tetragonal Ba₂TeSe₂ (space group I4/mmm, tetragonal) | HSE | theoretical band gap: 1.97 eV
tetragonal Ca₂ScVO₆ (space group P4/mmm, tetragonal) | r²SCAN | density: 3.783 g/cm³ | mean distance to the nearest neighbour: 2.048 Å | lattice constant a: 3.931 Å | lattice constant c: 7.729 Å | mean distance from the V site to its 6 nearest neighbours: 1.902 Å
rhombohedral nickel monoxide (space group R3̄m, rhombohedral), +0.75% axial strain in the [11̄00] direction | PBEsol+SOC | largest spin moment on one atom: 1.262 μB | largest orbital moment on one atom, in size: 0.122 μB; vs expt.: unstrained NiO (NaCl type, rhombohedrally distorted, R-3m): ordered moment 1.8 μB (for Ni)
Zr8Cu2AsP (space group P4/m), at 5 GPa | OFR2 | density of states within about 0.4 eV of the Fermi level: 0.856 states/eV per atom
triclinic Li₂HAsS₄ (space group P1, triclinic) | MACE-MPA-0 (machine-learned potential) | shear modulus (Hill average): 9.47 GPa | Young's modulus (Hill average): 24.04 GPa | Poisson's ratio (Hill average): 0.270 | longitudinal speed of sound in a polycrystal: 3.711 km/s | transverse speed of sound in a polycrystal: 2.084 km/s | elastic Debye temperature: 251.2 K
Fe3Co4 (space group R3) | HSE (remark: doubtful: it includes the strain energy of another functional's geometry) | formation energy: -0.11 eV/atom
orthorhombic IrCuS₄ (space group Cmmm, orthorhombic) | SevenNet-l3i5 (machine-learned potential) | volume: 17.7 Å³/atom
tetragonal YScAl₂N₄ (space group I4̄m2, tetragonal) | GGA-PBEsol | formation energy: -1.45 eV/atom
rhombohedral LaFCl₂ (space group R3m, rhombohedral), +1.5% axial strain in the [11̄00] direction | HSE06+D3 | energy relative to the unstrained cell: 1.236 meV/atom | uniaxial stress, positive in tension: 1.154 GPa
monoclinic Sc₃Zn₂Si₄ (space group C2/m, monoclinic) | r²SCAN | density: 4.162 g/cm³ | mean distance to the nearest neighbour: 2.509 Å | lattice constant a: 10.30 Å | lattice constant b: 3.924 Å | lattice constant c: 7.974 Å | β of the conventional cell: 110.6 °
tetragonal Ti₂CoAu (space group P4/mmm, tetragonal) | DFT-LDA | density of states within about 0.2 eV of the Fermi level: 1.388 states/eV per atom | mean Fermi velocity: 2.580 10⁵ m/s | largest spin moment on one atom: 0.002 μB
Hf2Ni12Si7 (space group P-3) | GGA-PBEsol | density of states within about 0.4 eV of the Fermi level: 0.497 states/eV per atom
KTaO3 (space group Pm-3m) | PET-OMAD-S (machine-learned potential) | volume: 12.7 Å³/atom; vs expt.: volume 12.69 Å³/atom (298 K, diffraction)
cubic SrCa₃Po₄ (space group Pm3̄m, cubic) | HSE | onset of strong absorption (10 per μm): 3.174 eV | reflectance at 589 nm: 22.51 % | refractive index at 589 nm: 2.805 | extinction coefficient at 589 nm: 0.003 | refractive index at 193 nm: 1.966 | extinction coefficient at 193 nm: 2.224
PdPtFeTe6 (space group P312) | HSEsol | largest spin moment on one atom: 0.052 μB
hexagonal zirconium monophosphide (space group P6₃/mmc, hexagonal), with the lattice vectors of NpP | PBEsol+SOC | density of states within about 0.2 eV of the Fermi level: 0.563 states/eV per atom